Simulation summary

We ran DFT (r2SCAN) on beta-lead tellurite (remark: without LO-TO splitting) and found that its highest phonon wavenumber at q = 0 (without LO–TO splitting) is 746 cm^-1.

When CoInF6 [P-1] is calculated with r2SCAN+U (remark: without LO-TO splitting), the highest phonon wavenumber at q = 0 (without LO–TO splitting) is 609 cm^-1.

When CoFe2(PO4)3 [R-3c] is calculated with r2SCAN+U (remark: without LO-TO splitting), the highest phonon wavenumber at q = 0 (without LO–TO splitting) is 1193 cm^-1.

We ran DFT (r2SCAN) on NZP-type SrZr4(PO4)6 (remark: without LO-TO splitting) and found that its highest phonon wavenumber at q = 0 (without LO–TO splitting) is 1214 cm^-1.

When Y2Ge3 [Immm] is calculated with DFT (r2SCAN) (remark: has imaginary modes; without LO-TO splitting), the highest phonon wavenumber at q = 0 (without LO–TO splitting) is 235 cm^-1.

We ran DFT (r2SCAN) on johachidolite CaAlB3O7 (remark: without LO-TO splitting) and found that its highest phonon wavenumber at q = 0 (without LO–TO splitting) is 1242 cm^-1.

We ran DFT (r2SCAN) on Ba3BiPd2O9 [C2/c] (remark: has imaginary modes; without LO-TO splitting) and found that its highest phonon wavenumber at q = 0 (without LO–TO splitting) is 606 cm^-1.

We ran DFT (r2SCAN) on SrGeRuO5 [C2/c] (remark: without LO-TO splitting) and found that its highest phonon wavenumber at q = 0 (without LO–TO splitting) is 830 cm^-1.

When Hf5GaSn3 [P63/mcm] is calculated with DFT (r2SCAN) (remark: without LO-TO splitting), the highest phonon wavenumber at q = 0 (without LO–TO splitting) is 229 cm^-1.

We ran DFT (r2SCAN) on MgTiIrGa [F-43m] (remark: without LO-TO splitting) and found that its highest phonon wavenumber at q = 0 (without LO–TO splitting) is 316 cm^-1.

We ran DFT (r2SCAN) on cadmium diphosphide [I4122] (remark: without LO-TO splitting) and found that its highest phonon wavenumber at q = 0 (without LO–TO splitting) is 447 cm^-1. In experiments on CdP2 (P43212), the highest zone-centre phonon is 465.7 cm⁻¹ (single crystal, infrared reflectance).

When ZnNiP4O12 [C2/c] is calculated with r2SCAN+U (remark: without LO-TO splitting), the highest phonon wavenumber at q = 0 (without LO–TO splitting) is 1339 cm^-1.

When Nd4Cu2O7 [C2/m] is calculated with DFT (r2SCAN) (remark: without LO-TO splitting), the highest phonon wavenumber at q = 0 (without LO–TO splitting) is 629 cm^-1.

We ran DFT (r2SCAN) on MnFe2Co3 [P4/mmm] (remark: without LO-TO splitting) and found that its highest phonon wavenumber at q = 0 (without LO–TO splitting) is 325 cm^-1.

We ran DFT (r2SCAN) on YCu3(OH)6Cl3 [P-3m1] (remark: without LO-TO splitting) and found that its highest phonon wavenumber at q = 0 (without LO–TO splitting) is 3557 cm^-1.

When molybdenum mononitride [P63/mmc] is calculated with DFT (r2SCAN) (remark: without LO-TO splitting), the highest phonon wavenumber at q = 0 (without LO–TO splitting) is 604 cm^-1.

We ran DFT (r2SCAN) on Mg4GeSi [P4/mmm] (remark: without LO-TO splitting) and found that its highest phonon wavenumber at q = 0 (without LO–TO splitting) is 344 cm^-1.

We ran DFT (r2SCAN) on SmBi2O4Br [P4/mmm] (remark: without LO-TO splitting) and found that its highest phonon wavenumber at q = 0 (without LO–TO splitting) is 532 cm^-1.

When Sr2RhRuO6 [R-3] is calculated with DFT (r2SCAN) (remark: without LO-TO splitting), the highest phonon wavenumber at q = 0 (without LO–TO splitting) is 704 cm^-1.

We ran DFT (r2SCAN) on CaLaCuGaO5 [Cm] (remark: has imaginary modes; without LO-TO splitting) and found that its highest phonon wavenumber at q = 0 (without LO–TO splitting) is 693 cm^-1.

We ran DFT (r2SCAN) on ScCu4In [F-43m] (remark: without LO-TO splitting) and found that its highest phonon wavenumber at q = 0 (without LO–TO splitting) is 305 cm^-1.

We ran DFT (r2SCAN) on RhAsSe [P213] (remark: without LO-TO splitting) and found that its highest phonon wavenumber at q = 0 (without LO–TO splitting) is 274 cm^-1.

We ran r2SCAN+U on MgFeF5 [C2/c] (remark: has imaginary modes; without LO-TO splitting) and found that its highest phonon wavenumber at q = 0 (without LO–TO splitting) is 640 cm^-1.

We ran DFT (r2SCAN) on Ba6PtRu2O12Cl2 [P-3m1] (remark: without LO-TO splitting) and found that its highest phonon wavenumber at q = 0 (without LO–TO splitting) is 773 cm^-1.